ZnCaSrN<sub>2</sub> in Cmcm by optB88-vdW (remark: doubtful: it includes the strain energy of another functional's geometry) → energy of mixing from Ca2ZnN2 and Sr2ZnN2 in the I4/mmm structure 26.54 meV/atom
AlGa<sub>2</sub>As<sub>3</sub> in I-4m2 by rSCAN → hole mass (harmonic mean over directions) 0.167 m_e
TaNaN<sub>2</sub> in R-3m by PBE → volume 12.2 Å³ per atom
zinc-blende CdTe in F-43m, +1% biaxial strain in the (001) plane by PBEsol → volume 34.4 Å³ per atom; vs experiment: unstrained CdTe (F-43m): volume = 34.01 Å³/atom (diffraction)
MAX-phase InZr<sub>2</sub>N by PBEsol → phonon-limited resistivity at 300 K 28.6 μΩ cm
Ni<sub>2</sub>LaB<sub>2</sub>C in I4/mmm by PBE → volume 11.8 Å³ per atom
Zr<sub>2</sub>TaC<sub>2</sub>N in P3m1, on the lattice of HfZr2C2N by r2SCAN → resistivity times mean free path, ρλ (along c) 20.36 10⁻¹⁶ Ω m²
GaScYN<sub>3</sub> in P3m1, on the lattice of YScInN3 by PBE+SOC → hole mass (harmonic mean over directions) 0.605 m_e
WTaGe in P3m1 by r2SCAN → resistivity times mean free path, ρλ (mean over directions) 14.62 10⁻¹⁶ Ω m², resistivity times mean free path, ρλ (in the basal plane) 17.00 10⁻¹⁶ Ω m², resistivity times mean free path, ρλ (along c) 11.42 10⁻¹⁶ Ω m², Poisson's ratio (Hill average) 0.335, longitudinal speed of sound in a polycrystal 4.378 km/s, transverse speed of sound in a polycrystal 2.180 km/s
ordered Sc<sub>0.5</sub>Ga<sub>0.5</sub>N in R-3m by PET-OMAD-S (machine-learned potential) → elastic constant C44 77.63 GPa, Poisson's ratio (Hill average) 0.306, longitudinal speed of sound in a polycrystal 7.784 km/s, transverse speed of sound in a polycrystal 4.112 km/s, elastic Debye temperature 629.5 K
TiSiO<sub>4</sub> in F-43m by rigid-ion Morse (force field) → bulk modulus 109 GPa
ZnTe in F-43m by Stillinger-Weber (force field) → energy relative to the wurtzite structure 0.00 meV/atom